First-principles data

Formula, Space group, Case, lab value, Functional, Remark, Result
SnSi3C4, P-43m, "P substituting for Sn, 1 in 4", -, DFT (LDA), doubtful: it includes the strain energy of another functional's geometry, substitution energy -1.49 eV
Al₃PAsSb, "Cm, monoclinic", "(010)-oriented surface, 4.1 Å thick film", -, HSE06@PBE, -, valence band maximum below the vacuum level 5.97 eV
La₂AgCuSi₂, "P6̄m2, hexagonal", "In_Ag center, 1 out of 4", -, PBE+D3, -, DOS within ~0.4 eV of E_F 0.647 states/eV per atom
rhombohedral Bi₂Te₃, -, "2D sheet, 1-layer", -, PBE+D3(BJ), -, conduction-band effective mass 0.09 mₑ
ZrTi2N3, P-3m1, -, -, DFT-PBEsol, -, a-axis lattice constant 3.060 Å; c 7.492 Å; theoretical density 6.259 g/cm3; ⟨d_NN⟩ 2.145 Å; shortest interatomic distance 2.125 Å
ordered AlAs₀.₈Sb₀.₂, "I4̄m2, tetragonal", -, -, DFT (r2SCAN), doubtful: it includes the strain energy of another functional's geometry, formation energy -0.53 eV/atom
BaPd₂PAs, "P4mm, tetragonal", -, -, DFT-PBE, -, cell volume per atom 21.9 Å³ per atom
Zn₄TeSeO₂, "P4̄2m, tetragonal", -, -, MACE-MPA-0 (machine-learned potential), -, formation energy -0.88 eV/atom
layered LiCoO₂, -, -, "volume = 8.04 Å³/atom (298 K, diffraction)", revPBE, -, cell volume per atom 8.5 Å³ per atom
FeCo₄, "I4/mmm, tetragonal", -, -, MACE-MPA-0 (machine-learned potential), -, lowest zone-center optical phonon frequency (negative if imaginary) 116.5 1/cm
WSiC2, P3m1, -, -, DFT-PBE, -, formation energy 0.21 eV/atom
GaAl2B3N6, P3m1, "Si substituting for B (site 2 of 3), 1 in 12", -, DFT (r2SCAN), -, a-axis lattice constant 2.879 Å; c 14.20 Å; average distance from the impurity site to the 4 nearest atoms 1.827 Å; atomic volume change ΔΩ/Ω_0 1.991 %
hcp Ag, P63/mmc, "(11-20) surface, 4.4 Å film", -, rev-vdW-DF2, doubtful, DOS within ~0.2 eV of E_F 0.315 states/eV per atom
ordered Hf₀.₅Ti₀.₅Te₂, -, 2D sheet, -, DFT-PBE, -, theoretical electronic band gap 0.00 eV
WMo₂, "I4/mmm, tetragonal", "(001)-oriented surface, 14.1 Å thick film", -, DFT-PBE, -, theoretical electronic band gap 0.00 eV
ordered Cd₀.₅Zn₀.₅Se, "Cm, monoclinic", -, -, Stillinger-Weber (force field), -, cell volume per atom 25.1 Å³ per atom